{"formula": "Hf3Ge3N8", "sg": "#166", "xc": "SevenNet-0 (machine-learned potential)", "volume [Å³/atom]": 11.8}
{"formula": "LaC", "sg": "#139", "xc": "PBEsol", "volume [Å³/atom]": 19.4}
{"formula": "Na4RaP2", "sg": "#166", "case": "-3% uniaxial strain along [1-100]", "xc": "PET-MAD-S 1.6+D3(BJ) (machine-learned potential)", "volume [Å³/atom]": 25.2}
{"formula": "Co3NiSi2", "sg": "#115", "xc": "vdW-DF3-opt1", "volume [Å³/atom]": 11.9}
{"formula": "SrCu2O2", "sg": "#141", "xc": "LDA", "volume [Å³/atom]": 13.7}
{"formula": "TaMoGe2Si2", "sg": "C2/m", "xc": "optB88-vdW", "volume [Å³/atom]": 15.4}
{"formula": "Rb2TeBr4I2", "sg": "I4/m", "xc": "HISS", "volume [Å³/atom]": 39.5}
{"formula": "Ca3AlO", "sg": "Pm-3m", "case": "-1% uniaxial strain along [110]", "xc": "HSE03", "remark": "doubtful: the k-mesh, or the interpolation on it, may be too coarse", "volume [Å³/atom]": 22.5}
{"formula": "FeS", "sg": "#194", "xc": "HSEsol", "volume [Å³/atom]": 12.6, "experiment": "FeS (P-62c): volume = 15.10 Å³/atom (diffraction)"}
{"formula": "K2Lu4TaNbO12", "sg": "#8", "xc": "PBE0+SOC", "volume [Å³/atom]": 13.5}
{"formula": "SrBa3S4", "sg": "#123", "xc": "SCAN", "volume [Å³/atom]": 31.7}
{"formula": "MgCd2Zn2Te5", "sg": "#119", "xc": "PET-MAD-S 1.6 (machine-learned potential)", "volume [Å³/atom]": 32.1}